[PBE0@PBE] Li₂PdO₂ (Immm, #71), -1.5% uniaxial strain along [010]: calculated band-gap energy = 3.85 eV
[DFT (PBEsol)] GaAs, -3% biaxial strain in the (001) plane: cell volume per atom = 21.9 A^3/atom [lab value: unstrained GaAs (F-43m): volume 22.59 Å³/atom (diffraction)]
[PET-OMat-S (machine-learned potential)] MnFe3PdNi3 (P4mm), -0.5% uniaxial strain along [110]: cell volume per atom = 12.1 A^3/atom
[MACE-MPA-0 (machine-learned potential)] NaLiC₂ (C2/c, #15), +0.75% biaxial strain in the (001) plane: cell volume per atom = 14.7 A^3/atom